Computed values

Within SevenNet-l3i5 (machine-learned potential), Ca3CuSn2 [P4/mmm] is found to have a c44 of 12.90 GPa, a polycrystalline Poisson's ratio ν (Hill average) of 0.361, a polycrystalline longitudinal elastic wave velocity vl of 3.468 km/s, a transverse sound velocity vt of the polycrystalline aggregate of 1.618 km/s and a θD^el of 181.9 K.
Within BLYP, K2HfH6 [P-62m] (+1.5% biaxial strain in the (0001) plane) is found to have a mean atomic volume of 14 Å^3/atom.
In experiments on CaTe (Fm-3m), the volume is 31.93 Å³/atom (diffraction). B3 CaTe was studied in DFT (PBEsol), where its mean atomic volume equals 43 Å^3/atom.
CaZn2Ag2 [I4/mmm] was studied in DFT (PBEsol) (remark: without LO-TO splitting), where its top zone-centre optical mode equals 217 cm-1.
Within MS2, Ba2SSe [P4/mmm] is found to have a computed E_gap of 2.4 eV.
Within DFT-LDA, MnNi5 [Cmmm] is found to have a mean density of states in a window of roughly ±0.2 eV centred on EF of 1.428 states/eV per atom, a near-EF spin polarization of -14.66 % and a largest atomic spin magnetic moment of 2.959 μ_B.
In experiments on unstrained MgSe (zinc blende, F-43m), the band gap is 4.05 eV (300 K). Within M06-2X, wurtzite MgSe [P63mc] (-0.75% biaxial strain in the (11-20) plane) is found to have a computed E_gap of 5.8 eV.
Within r2SCAN meta-GGA, Ba2CuNiGe6 [Amm2] (at 4 GPa) (remark: without LO-TO splitting) is found to have a top zone-centre optical mode of 227 cm-1.
Ga3BN3As [P3m1] was studied in DFT (PBEsol), where its Hill shear modulus equals 104.2 GPa, its polycrystalline Young's modulus (Hill) equals 258.1 GPa, its c11 equals 322.8 GPa, its c12 equals 103.0 GPa, its c13 equals 64.48 GPa and its c33 equals 372.9 GPa.
Within HSE06 hybrid DFT, Zn3Mg2STe4 [R3m] (on the lattice of Cd3Mg2STe4) is found to have a ⟨dNN⟩ of 2.700 Å and a mean Zn-site bond distance (CN = 4) of 2.743 Å.
Within r2SCAN meta-GGA, KSeO2Br [P21/m] is found to have a θD^el of 126.0 K.
Sr4As2N [I4/mmm] was studied in PET-OMat-S (machine-learned potential), where its c44 equals 22.57 GPa, its polycrystalline Poisson's ratio ν (Hill average) equals 0.282, its polycrystalline longitudinal elastic wave velocity vl equals 4.114 km/s, its transverse sound velocity vt of the polycrystalline aggregate equals 2.265 km/s and its θD^el equals 245.3 K.
Ag2MnInO4 [C2/m] was studied in HISS, where its net magnetic moment μ equals 0.0 μ_B/atom.
Within HSE06 hybrid DFT, Na2H2ClF3 [Pm] (+1.5% biaxial strain in the (001) plane) (remark: without LO-TO splitting) is found to have a top zone-centre optical mode of 2496 cm-1.
In4GaP4As [Imm2] was studied in GFN1-xTB (tight binding) (remark: without LO-TO splitting), where its top zone-centre optical mode equals 356 cm-1.
ZnNi2Sb [Fm-3m] was studied in DFT (PBEsol), where its c44 equals 47.19 GPa, its polycrystalline Poisson's ratio ν (Hill average) equals 0.407, its polycrystalline longitudinal elastic wave velocity vl equals 4.499 km/s, its transverse sound velocity vt of the polycrystalline aggregate equals 1.781 km/s and its θD^el equals 252.4 K.